Formula  Space group  System  observed  Theory  Remark  Result
SnPtS₃Se  -  isolated sheet  -  DFT (PBE)  -  E_f -0.40 eV per atom
Fe₄CoPdNi₂  Amm2  +1.5% biaxial strain in the (001) plane  -  EAM (force field)  -  V/N 12.1 Å³ per atom
In₃As₂Sb  Imm2  -  -  DFT (PBEsol)  -  V/N 30.3 Å³ per atom
Sr₂TiN₂Br₂  I4/mmm  -  -  DFT (PBEsol)  -  V/N 19.5 Å³ per atom
Mn₃S₂Te  P3m1  -  -  DFT (PBE)  not the ground state  E_f -0.31 eV per atom
TbLa₂Mn₉Pb₆  P6/mmm  -  -  DFT (PBE)  -  V/N 22.3 Å³ per atom
AuAg2In3  Amm2  -  -  DFT-LDA  -  DOS near EF (about ±0.2 eV) 0.294 states/eV per atom
YScF₆  P3̄m1  -  -  SevenNet-l3i5+D3(BJ) (machine-learned potential)  -  E_f -4.02 eV per atom
CoNi₆Cu  P4/mmm  +1.6% uniaxial strain along [001]  -  DFT (PBE)  -  DOS near EF (about ±0.2 eV) 1.154 states/eV per atom; spin polarization ratio near the Fermi energy -70.88 %; largest on-site spin moment 1.776 Bohr magnetons
ZnPbSTe  R3m  -  -  DFT (PBEsol)  -  E_f -0.32 eV per atom
HfSiC2  P63mc  +1% biaxial strain in the (10-10) plane  -  DFT (PBEsol)  doubtful  static εr 19.2
Sc₂GaAlO₆  P6̄m2  -  -  SevenNet-l3i5 (machine-learned potential)  -  Hill shear modulus 85.61 GPa; Young's modulus E in the Hill approximation 222.7 GPa; C11 287.5 GPa; C12 143.7 GPa; C13 136.8 GPa; C33 267.2 GPa
CdInAlO₄  R3m  -  -  PET-OMAD-S (machine-learned potential)  -  V/N 12.2 Å³ per atom
Ba₃Si  P6₃/mcm  -  -  PBE+D3(BJ)  -  lowest zone-center optical phonon frequency (negative if imaginary) 25.71 1/cm
half-Heusler TaFeSb  F4̄3m  -  -  LDA (VWN)  -  me* 0.34 m_0
WC-type niobium nitride  P6̄m2  -  NbN (hexagonal epsilon-NbN, P63/mmc): Poisson's ratio = 0.272 (ceramic, 300 K, ultrasonic interferometry), longitudinal speed of sound = 8.77 km/s (ceramic, 300 K, ultrasonic interferometry), transverse speed of sound = 4.91 km/s (ceramic, 300 K, ultrasonic interferometry); NbN (phase not stated): Debye temperature = 309 K  DFT (PBE)  -  C33 761.9 GPa; C44 213.9 GPa; Poisson's ratio νH in the Hill approximation 0.223; speed of sound (longitudinal, polycrystalline) 8.583 km/s; shear sound speed (polycrystalline) 5.124 km/s; Debye characteristic temperature from elastic data 760.5 K
dicobalt germanide (Co₂Ge)  Pnma  -  -  DFT (PBEsol)  -  DOS near EF (about ±0.4 eV) 1.068 states/eV per atom; spin polarization ratio near the Fermi energy -28.79 %; largest on-site spin moment 0.720 Bohr magnetons
GeSi3C3Sn  P3m1  -  -  PET-OMat-S (machine-learned potential)  -  incompressibility 128 GPa
ScInN₂  P6̄m2  -  -  PET-OMat-S (machine-learned potential)  -  lowest zone-center optical phonon frequency (negative if imaginary) 136.4 1/cm
In2GaAl2P5  Cm  -3% biaxial strain in the (001) plane, other dimensions held  -  MACE-MPA-0 (machine-learned potential)  -  strain energy per atom 25.75 meV atom⁻¹; mean in-plane stress σ∥ (positive = tensile) -6.299 GPa
ScInY₂O₆  R3  -2% biaxial strain in the (10-10) plane  -  DFT (PBEsol)  -  V/N 12.8 Å³ per atom
CdZnSi₂O₆  R3  +1.5% biaxial strain in the (0001) plane  -  PET-OMat-S (machine-learned potential)  -  strain energy per atom 6.608 meV atom⁻¹; mean in-plane stress σ∥ (positive = tensile) 6.420 GPa
YScN2  P4/mmm  -3% uniaxial strain along [100]  -  HSE06 hybrid DFT  doubtful: the step to a band edge, which was taken from another method's bands, may not hold here  calculated band gap Eg 0.79 eV
vanadium monoselenide (VSe)  P6₃/mmc  -  -  r2SCAN meta-GGA  not the ground state  magnetic moment 1.39 μB/atom
Hg2O  Pn-3m  -  -  DFT-LDA  -  E_f -0.01 eV per atom
SnMoS₄  P6̄m2  +0.75% biaxial strain in the (0001) plane  -  DFT-LDA  -  strain energy per atom 1.702 meV atom⁻¹; mean in-plane stress σ∥ (positive = tensile) 1.863 GPa
alpha-scandium  -  at 6 GPa  Sc (P63/mmc) at ambient pressure: highest zone-centre phonon = 230.5 cm⁻¹ (inelastic neutron scattering)  MACE-MPA-0 (machine-learned potential)  without LO-TO splitting  top zone-centre optical mode 250 1/cm
In₂GaAlO₆  P6̄m2  +3.6% biaxial strain in the (0001) plane  -  DFT (PBEsol)  -  strain perpendicular to the (0001) plane -3.406 %
HfTaNbSi3  I4mm  -  -  DFT (PBE)  -  DOS near EF (about ±0.2 eV) 0.594 states/eV per atom
CoAl  R-3m  -  CoAl (CsCl type, Pm-3m): formation enthalpy = -26.4 kcal/mol  SevenNet-0 (machine-learned potential)  -  E_f -0.31 eV per atom
CoNiSi4  R-3m  -  -  DFT (PBE)  -  DOS near EF (about ±0.2 eV) 0.179 states/eV per atom
GeSiO₄  I4̄  +2.4% biaxial strain in the (110) plane, other dimensions held  -  r2SCAN meta-GGA  -  strain energy per atom 3.700 meV atom⁻¹; mean in-plane stress σ∥ (positive = tensile) 1.920 GPa